DFT results

RPBE run on Fe2GeO4 [Fd-3m] finished: average volume per atom = 11 Å³/atom; vs experiment: volume = 10.63 Å³/atom (diffraction)
MACE-MPA-0 (a learned potential that was trained on PBE), at its own relaxed structure and not DFT's run on celestine (strontium sulfate) [No. 62] finished: formation enthalpy = -2.2 eV atom⁻¹; vs experiment: formation enthalpy = -1453.1 kJ/mol (298 K)
SCAN run on silver(I) tungstate [No. 34] finished: average volume per atom = 13 Å³/atom
RPBE run on molybdenum borocarbide [No. 63] finished: sound velocity, longitudinal = 8.05 km s⁻¹, transverse elastic wave velocity = 4.63 km s⁻¹, θ_D = 696 K; vs experiment: Debye temperature = 529 K (orthorhombic, calorimetric, counted per Mo atom only)